Computed values

Sr3PbO5 in P-43m / HSE06 hybrid DFT / calculated band gap: 1.74 eV
Pd2Au2Cu in C2/m, (110)-oriented surface, d_slab = 14.1 Å / HISS / calculated band gap: 0.00 eV
VW3O8 in Immm / DFT (PBEsol) / calculated band gap: 0.00 eV
Pt2PdSn6 in P-3m1, (10-10) surface, 7.9 Å film / HSE06 hybrid DFT / calculated band gap: 0.00 eV
Cd3ZnS3Te in Cm / HISS / calculated band gap: 1.55 eV
BaSr2Zn4 in Immm, (100)-oriented surface, d_slab = 4.4 Å / HSE06 hybrid DFT / calculated band gap: 0.00 eV
CdHg2S3 in Imm2 / HSE06 hybrid DFT / calculated band gap: 0.91 eV
Al2PSb in Pmc21 / LAK / calculated band gap: 1.41 eV
BaHgAsF in P4/nmm, (100)-oriented surface, d_slab = 8.9 Å / DFT (PBEsol) / calculated band gap: 0.66 eV
InAt3 in C2/m, ultrathin sheet, thickness of 2 layers / r2SCAN+SOC / calculated band gap: 0.95 eV
Rb2CdF2Cl2, (100)-oriented slab, ~9 Å thick, indexed on the ordered crystal's axes, outermost Cd replaced by Hg / DFT (PBEsol) / calculated band gap: 2.79 eV
Sc5GeS4, (110)-oriented slab, approximately 12 Å thick, {210} in cubic notation, with indium replacing the outermost scandium / HSEsol+SOC / calculated band gap: 0.00 eV
IrB in P4/nmm, (100)-oriented surface, d_slab = 17.1 Å / HSE06 hybrid DFT / calculated band gap: 0.00 eV
CaY3 in P63/mmc, (0001)-oriented surface, d_slab = 11.4 Å / HSE06 hybrid DFT / calculated band gap: 0.00 eV
Bi2Sb2S3Te3 in P2/m, ultrathin sheet, thickness 1 layer / HISS / calculated band gap: 0.62 eV
Ni5Ga4Al in P4/mmm, (110) surface, 4.1 Å film / HSE06 hybrid DFT / calculated band gap: 0.00 eV
TaRh2 in I41/amd, (001)-oriented surface, d_slab = 12.0 Å / HSE06 hybrid DFT / calculated band gap: 0.00 eV
CuBiO2 in C2/m, (010)-oriented surface, d_slab = 7.2 Å / HISS / calculated band gap: 3.11 eV
GeO2 in Cc, (010)-oriented surface, d_slab = 13.4 Å / rSCAN (remark: doubtful: the cells may differ in a second way, such as a distortion that only some of them made, so their differences needn't come from the stated change) / calculated band gap: 2.97 eV; vs experiment: bulk GeO2 (rutile, P42/mnm): band gap 4.68 eV (10 K, optical absorption)
SrPtAuAl5 in Imm2, (100)-oriented surface, d_slab = 4.1 Å / HSE06 hybrid DFT / calculated band gap: 0.00 eV
Na4H8InBO8Cl2 in P-4m2 / evGW0@r2SCAN / calculated band gap: 7.26 eV
ordered ZnAs1.75P0.25 in P1 / HSE06 hybrid DFT / calculated band gap: 1.72 eV
Ag2AuGaF6 in C2/m, (010)-oriented surface, d_slab = 17.1 Å / WC / calculated band gap: 1.48 eV
FeCo4Al3 in P4/mmm, (110) surface, 4.0 Å film / HSE06 hybrid DFT / calculated band gap: 0.00 eV